DFT (LDA) predicts that the (010) surface plane of CdSeSn2Te2 (P21/m) (4.4 Å slab) has a calculated band gap of 0.81 eV.

DFT (PBE) gives the (010) surface plane of CGe3Pb2SiSn (Amm2) (16.6 Å slab) a calculated band gap of 0.00 eV.

DFT (LDA) gives the (11-20) surface plane of Hg2S2SeZn (P3m1) (4.2 Å slab) a calculated band gap of 1.61 eV.

PBE+D3(BJ) gives TlBiSeTe (R3m) a calculated band gap of 0.19 eV.

PBE+D3(BJ) gives a 2D slab of bismuth niobium carbide BiNbC2 (R3m) (layer count 4) a calculated band gap of 0.00 eV.

HSE06@PBE predicts that Mg2N6Si3Zn (Cm) has a calculated band gap of 2.75 eV.

r²SCAN+D4 gives the zinc carbide Zn2C (P42/mnm) a calculated band gap of 0.00 eV.

HSE06@PBE predicts that the (001) surface plane of magnesium hafnium oxide MgHf2O5 (Cmcm) (5.2 Å slab) has a calculated band gap of 4.84 eV.

DFT (PBEsol) gives Sr2TiSnO6 (P4/mmm) a calculated band gap of 2.62 eV.

AM05 predicts that the titanium molybdenum carbide TiMo3C4 (P-6m2) has a calculated band gap of 0.00 eV.

hybrid DFT (HSE06) gives AsBi4BrTe4 (C2/m) (remark: doubtful: the step to a band edge, which was taken from another method's bands, may not hold here) a calculated band gap of 0.00 eV.

HSE06@PBE predicts that Hg3AsSe4I (P63mc) has a calculated band gap of 1.88 eV. Experimentally, it has a band gap of 2.13 eV (optical absorption).

DFT (r2SCAN) predicts that the gallium aluminum arsenide GaAl4As5 (I-4) has a calculated band gap of 1.81 eV.

DFT (PBEsol) gives the (010) surface plane of CGe4Si3Sn2 (Imm2) (4.0 Å slab) a calculated band gap of 0.00 eV.

DFT (PBE) predicts that the (010) surface plane of HZO (HfZrO4) (P21/m) (5.4 Å slab) has a calculated band gap of 3.11 eV.

HSE06@PBE gives the (001) surface plane of ClNaO3 (P21/m) (18.7 Å slab) a calculated band gap of 6.78 eV.

PBE+D3 gives a sheet of SnSSe (Cm) (1 layer) a calculated band gap of 0.95 eV. Experimentally, SnSSe (alloy, P-3m1) has a band gap of 1.59 eV (nanostructure, diffuse reflectance).

DFT (PBEsol) predicts that the (010) surface plane of hafnium titanate (HfTiO4) (P21/m) (7.7 Å slab) has a calculated band gap of 3.84 eV. When HfTiO4 (orthorhombic, Pbcn) is measured, the optical gap is 3.42 eV (nanostructure, nanocrystalline sputtered film, allowed indirect transition, optical transmission).

HSEsol predicts that a 2D slab of scandium iron chloride ScFeCl6 (R3) (1 ML) has a calculated band gap of 3.07 eV.

DFT (r2SCAN) gives InAl3 (P63/mmc) a calculated band gap of 0.00 eV.

B3LYP gives the (10-10) surface plane of Al3AsIn3P3Sb2 (P31m) (18.9 Å slab) a calculated band gap of 1.40 eV.

PBE+D3(BJ) predicts that a sheet of Cu2TeS2Se2 (Fmm2) (1 layer) has a calculated band gap of 0.19 eV.

DFT (PBEsol) predicts that the scandium indium nitride ScInN2 (Cm) has a calculated band gap of 1.44 eV.

DFT (PBE) predicts that a 2D slab of tungsten molybdenum oxide WMoO6 (Pmn21) (1 ML) has a calculated band gap of 0.99 eV.

DFT (r2SCAN) predicts that the (100) surface plane of intermetallic Au3CuSn4 (C2/m) (16.1 Å slab) has a calculated band gap of 0.00 eV.

WC predicts that the (110) surface of Li3In (Fm-3m) (4.7 Å film) has a calculated band gap of 0.00 eV.

DFT (LDA) gives the titanium zirconium oxide TiZrO4 (P4/nbm) a calculated band gap of 2.90 eV. As measured, TiZrO4 (alloy, Pbcn) has a band gap of 3.65 eV (diffuse reflectance at room temperature).

DFT (PBE) gives the (100) surface plane of GePt2Si (Pmma) (7.5 Å slab) a calculated band gap of 0.00 eV.

HSE06@PBE predicts that NaLi7F8 (Fm-3m) has a calculated band gap of 10.73 eV.

PBE0@PBE gives rubidium sulfide (Rb2S) (Pnma) a calculated band gap of 3.84 eV.

DFT (PBEsol) gives Mg3InPt4Zn4 (Pmm2) a calculated band gap of 0.00 eV.

DFT (r2SCAN) predicts that the (110) surface plane of cubic potassium hexafluorosilicate (11.4 Å slab) has a calculated band gap of 7.95 eV. When bulk K2SiF6 (Fm-3m) is measured, the optical gap is 9.6 eV (powder, 7.3 K, exciton peak in synchrotron VUV luminescence excitation spectrum).